Calculations on BeBON in P-6m2 with TASK yield a theoretical E_g of 6.2 eV.
With HSE06+D3, we obtain for H2O in C2221, #20 a theoretical E_g of 6.9 eV. Experimentally, H2O (ice, P63/mmc) has an optical gap of 7.4 eV (ultraviolet absorption edge).
With DFT-HSE06, we obtain for K6NaGeVO8 in P-1 a theoretical E_g of 4.7 eV.
With DFT-PBEsol, we obtain for ThGeC6 in P63mc, #186 a theoretical E_g of 1.6 eV.
Calculations on PbBi(OH)Te2·2H2O in Cm, #8 with optB86b-vdW yield a theoretical E_g of 1.3 eV.
With DFT-HSE06, we obtain for TeO2 in P41212 a theoretical E_g of 4.7 eV. Experiment gives it an optical gap of 3.69 eV (from a Tauc plot for an indirect gap, at room temperature, by diffuse reflectance, on a powder).
Calculations on VNaO3 in R3c, #161 with DD-RSH-CAM yield a theoretical E_g of 4.4 eV. When VNaO3 (C2/c) is measured, the band gap is 3.1 eV (powder, 295 K, diffuse reflectance).
With DFT-HSE06, we obtain for pseudobrookite TiSc2O5 a theoretical E_g of 4.9 eV.
Calculations on apatite-type Y2Pb3Si3O12 with DFT-HSE06 yield a theoretical E_g of 4.0 eV.
With DFT-HSE06, we obtain for AlGaAg2Te4 in I-42m, #121 a theoretical E_g of 0.9 eV.
Calculations on Mg3BeS4 in P-43m with DFT-r2SCAN yield a theoretical E_g of 4.2 eV.
With DFT-HSE06, we obtain for Ru2GeSi in P21 a theoretical E_g of 0.6 eV. Experimentally, RuSi0.5Ge0.5 (alloy, P213) has a band gap of 0.2 eV (electrical transport).
Calculations on PbAl9P9Te2S36 in P1 with DFT-HSE06 yield a theoretical E_g of 1.8 eV.
With DFT-r2SCAN, we obtain for Ba2CaAgHf3TaO12 in P1 a theoretical E_g of 3.4 eV.
Calculations on Ir3OsP3Te3Se2 in R3 with r2SCAN+rVV10 yield a theoretical E_g of 0.2 eV.
With DFT-r2SCAN, we obtain for LiGeS2 in R-3m a theoretical E_g of 0.0 eV.